{"formula": "ordered W₀.₅Mo₀.₅Se₁.₂₅Te₀.₇₅", "sg": "P3m1", "case": "shear strain of +1.2% between the [112̄0] and [11̄00] directions", "xc": "PBE+D3(BJ)", "mean nearest-neighbour (NN) spacing [Å]": 2.579, "distance from selenium to the closest atom in its first coordination shell [Å]": 2.530, "largest Se–ligand distance in the first coordination shell [Å]": 2.556}
{"formula": "ordered Mg₀.₅Zn₀.₅Se", "sg": "P6₃mc", "case": "biaxial ε∥ = +3.6%, (0001) plane", "xc": "DFT (LDA)", "remark": "doubtful", "energy difference ΔE with respect to the unstrained lattice [meV per atom]": 18.25}
{"formula": "layered perovskite Sr₂Nb₂O₇", "sg": "Cmc2₁", "case": "biaxial ε∥ = -1%, (100) plane", "measured": "Sr2Nb2O7 (Cmc21): a = 3.933, b = 26.726, c = 5.683 Å (diffraction, on the paper's own axes); unstrained Sr2Nb2O7 (Cmc21): density = 5.206 g/cm³ (from XRD lattice parameters)", "xc": "DFT (r2SCAN)", "cell parameter a [Å]": 3.988, "cell length b [Å]": 26.63, "cell parameter along the c axis [Å]": 5.680, "theoretical density [g/cm³]": 5.209, "mean nearest-neighbour (NN) spacing [Å]": 2.012, "distance from niobium to the closest atom in its first coordination shell [Å]": 1.816}
{"formula": "Ag2Te", "sg": "I4/mmm", "measured": "Ag2Te (III, hessite, monoclinic, P21/c): density = 8.405 g/cm³ (298 K, natural mineral)", "xc": "DFT (PBEsol)", "cell parameter a [Å]": 4.807, "cell parameter along the c axis [Å]": 6.200, "theoretical density [g/cm³]": 7.958, "mean nearest-neighbour (NN) spacing [Å]": 2.860}
{"formula": "ordered Si₀.₅Sn₀.₅", "sg": "Cm", "xc": "DFT (PBEsol)", "density of electronic states g(E) within roughly 0.2 eV on either side of the Fermi level [states/eV per atom]": 0.074}
{"formula": "Sr₂HfGeO₆", "sg": "Fm3̄m", "xc": "DFT (r2SCAN)", "static dielectric constant κ": 26}
{"formula": "AuAg₃Sn₄", "sg": "P2/m", "xc": "DFT (PBEsol)", "theoretical density [g/cm³]": 9.250, "mean nearest-neighbour (NN) spacing [Å]": 2.800, "cell parameter a [Å]": 5.529, "cell length b [Å]": 4.375, "cell parameter along the c axis [Å]": 7.388, "β (conventional cell) [degrees]": 90.05}
{"formula": "PtBrCl", "sg": "Cc", "xc": "DFT (PBE)", "remark": "doubtful: it includes the strain energy of another functional's geometry", "ΔEf [eV atom⁻¹]": -0.3}
{"formula": "CdMn₃Te₄", "sg": "R3m", "case": "biaxial ε∥ = +1.6%, (0001) plane", "xc": "DFT (PBE)", "largest atomic spin magnetic moment [Bohr magnetons]": 4.372, "energy difference ΔE with respect to the unstrained lattice [meV per atom]": 3.295, "average in-plane stress (tensile positive) [GPa]": 1.010}
{"formula": "Ca₂HfSnO₆", "sg": "Amm2", "xc": "DFT (PBE)", "average volume per atom [Å^3/atom]": 14}
{"formula": "Ga₅AlN₆", "sg": "Cm", "xc": "DFT (PBE)", "me* [m_0]": 0.18}
{"formula": "PbSrTi2O6", "sg": "Fm-3m", "xc": "revPBE", "me* [m_0]": 0.62}
{"formula": "Ta₃CN₂", "sg": "C2/m", "case": "-0.5% [100] uniaxial strain", "xc": "DFT (PBEsol)", "density of electronic states g(E) within roughly 0.4 eV on either side of the Fermi level [states/eV per atom]": 0.372, "energy difference ΔE with respect to the unstrained lattice [meV per atom]": 0.355, "axial stress under uniaxial loading (tensile positive) [GPa]": -1.941}
{"formula": "ordered Ge₁.₅Si₁.₅N₄", "sg": "C2", "case": "+1.2% [100] uniaxial strain", "xc": "DFT (PBE)", "largest Ge–ligand distance in the first coordination shell [Å]": 1.883, "strain averaged over the two transverse directions [%]": -0.289}
{"formula": "Ba₄ZrSnO₈", "sg": "C2/m", "xc": "SevenNet-0 (machine-learned potential)", "remark": "without LO-TO splitting", "highest Γ-point phonon frequency [cm-1]": 672}
{"formula": "SnSi3O8", "sg": "C2/m", "xc": "PET-OMAD-S (machine-learned potential)", "average volume per atom [Å^3/atom]": 9}
{"formula": "AsSbSTe₂", "case": "two-dimensional crystal, strained +0.8% along both in-plane axes", "xc": "HSE06+D3(BJ)", "remark": "doubtful", "VBM depth below vacuum [eV]": 6.1}
{"formula": "ZrSe2", "case": "sheet, +1.5% uniaxial strain in its plane, at right angles to a shortest lattice vector", "xc": "HSE06@PBE", "calculated Eg^dir [eV]": 2.031}
{"formula": "SnHfS₂Se₂", "case": "two-dimensional crystal", "xc": "DFT (r2SCAN)", "mean nearest-neighbour (NN) spacing [Å]": 2.606, "vertical height h between the lowest and highest atoms [Å]": 3.210, "cell parameter a [Å]": 3.729, "cell length b [Å]": 6.475, "⟨dNN⟩ (Hf site, 6-fold coordination) [Å]": 2.637}
{"formula": "PdReS₄", "sg": "P2/m", "xc": "DFT (LDA)", "K0 [GPa]": 82}
{"formula": "ordered Mg₀.₂₅Cd₀.₂₅Zn₀.₅O", "sg": "P3m1", "case": "biaxial ε∥ = -0.75%, (0001) plane", "xc": "MACE-MPA-0 (machine-learned potential)", "energy difference ΔE with respect to the unstrained lattice [meV per atom]": 0.737, "average in-plane stress (tensile positive) [GPa]": -1.190}
{"formula": "B2 ScAg", "measured": "volume = 19.86 Å³/atom (diffraction)", "xc": "DFT (PBEsol)", "average volume per atom [Å^3/atom]": 19}
{"formula": "BaSnTi₂O₆", "sg": "Amm2", "xc": "PBE+U", "calculated band gap Eg [eV]": 2.1}
{"formula": "Na2Au2PbGe", "sg": "Cm", "xc": "DFT (r2SCAN)", "density of electronic states g(E) within roughly 0.2 eV on either side of the Fermi level [states/eV per atom]": 0.269}